formula & space group & case & functional & remark & result & lab value \\
\hline
wulfenite (MoPbO4) & I41/a, #88 & (001) slab, 12.3 Å film & RPBE & - & IP 6.98 eV & - \\
Al2InSb3 & P1, #1 & Ge replacing Al (GeAl) (site 4 of 4), 1 in 8 & r2SCAN meta-GGA & - & a 4.466 Å; b lattice parameter 7.750 Å; unit-cell parameter c 11.77 Å; average bond length at the dopant site (4 nearest neighbors) 2.753 Å; atomic volume change ΔΩ/Ω_0 0.712 % & - \\
Ga4In2PSb4As & Pm, #6 & - & DFT (PBE) & - & mean As–neighbor distance (4 nearest neighbors) 2.599 Å; mean Sb–neighbor distance (4 nearest neighbors) 2.726 Å & - \\
Si5C3Ge2 & P3m1, #156 & neutral Si antisite on the C site (SiC) (site 2 of 3), 30-atom cell & DFT (PBE) & - & N(E) within ~0.4 eV of E_F 0.231 states/eV per atom & - \\
Ni2AsBi & P-6m2, #187 & (11-20) slab, 7.6 Å film & DFT (PBEsol) & - & vacuum work function 4.57 eV & - \\
rock-salt TiN & Fm-3m & (001) surface, 8.5 Å film & DFT (PBE) & - & E_surf 1.30 J m⁻² & - \\
SnCdO3 & C2/m, #12 & (001) slab, 7.2 Å film & MACE-MPA-0+D3(BJ) (machine-learned potential) & - & E_surf 1.17 J m⁻² & - \\
NiCo2Si6 & Immm, #71 & (100) slab, 3.8 Å film & DFT (PBE) & - & E_surf 1.51 J m⁻² & - \\
ZrCdO3 & R3c, #161 & - & MACE-MPA-0 (machine-learned potential) & - & G_H 59.26 GPa; polycrystalline Young's modulus (Hill) 158.2 GPa; c11 267.1 GPa; c12 142.0 GPa; c13 115.9 GPa; c33 187.5 GPa & - \\
TiO2 & - & thin film exposing the (001) face, about 9 Å thick, with Se for the outermost O & TPSS & - & IP 6.74 eV & - \\
GaAlN2 & R-3m, #166 & (10-10) slab, 5.1 Å film & HSE03 & - & EA 3.90 eV & - \\
MoWS4 & R3m, #160 & neutral S monovacancy (VS) (site 3 of 4), 24-atom cell & PBE+D3(BJ) & - & calculated largest spacing between adjacent energy levels near the Fermi level 0.402 eV; calculated gap between the highest occupied and lowest unoccupied levels 0.402 eV & Mo0.5W0.5S2 (R3m): optical gap 1.87 eV (nanostructure, 1 layer, 295 K, reflectance contrast) \\
Co & - & thin film exposing the (111) face, about 8 Å thick, with Pt for the outermost Co & DFT (PBE) & - & N(E) within ~0.2 eV of E_F 0.898 states/eV per atom; spin polarization ratio near the Fermi energy -54.33 %; maximum site-projected spin moment 1.783 Bohr magnetons & - \\
Zn2MgO3 & P31m, #157 & - & DFT (PBEsol) & - & a 5.632 Å; unit-cell parameter c 5.178 Å & - \\
SnGe3 & Pmn21, #31 & - & DFT (PBE) & - & a 4.213 Å; b lattice parameter 6.959 Å; unit-cell parameter c 7.311 Å; density ρ 5.216 g/cm^3; mean nearest-neighbour distance 2.536 Å; minimum pair distance r_min (H atoms omitted) 2.491 Å & - \\
Sn3SiO8 & R-3, #148 & neutral H interstitial (H_i), 24-atom cell, from the pure elements & MACE-MPA-0 (machine-learned potential) & - & E_form -0.04 eV & - \\
Nb2LiNaO6 & R3, #146 & - & SevenNet-0 (machine-learned potential) & - & ΔH_mix relative to LiNbO3 (R-3) and NaNbO3 (R-3) 6.287 meV atom⁻¹ & - \\
C & Fd-3m & neutral C interstitial, 54-atom cell & DFT (PBE) & - & maximum site-projected spin moment 0.274 Bohr magnetons & - \\
PtTaSi2 & Pmn21, #31 & (100) slab, 3.5 Å film & DFT (PBEsol) & - & E_surf 1.75 J m⁻² & - \\
AlCuRu & Fmmm, #69 & - & DFT (PBEsol) & - & a 4.635 Å; b lattice parameter 7.646 Å; unit-cell parameter c 8.954 Å & - \\
ScGeSbTe4 & R3m, #160 & - & rSCAN & doubtful: it includes the strain energy of another functional's geometry & ΔH_f -0.33 eV/atom & - \\
SnTiS2Se2 & P3m1, #156 & As replacing S (AsS) (next to 3 Sn), 1 in 8 & r2SCAN+D3(BJ) & doubtful: the moment doesn't fit the electron count, so bands are partly filled on this k-mesh & calculated gap between the highest occupied and lowest unoccupied levels 0.000 eV & - \\
In3P2Sb & Imm2, #44 & (100) slab, 8.7 Å film & PBE+D4 & - & EA 3.84 eV & - \\
MnSeO3 & Pnma, #62 & (100) slab, 9.0 Å film & DFT (PBEsol) & not the ground state & net magnetization 1.00 Bohr magnetons per atom & - \\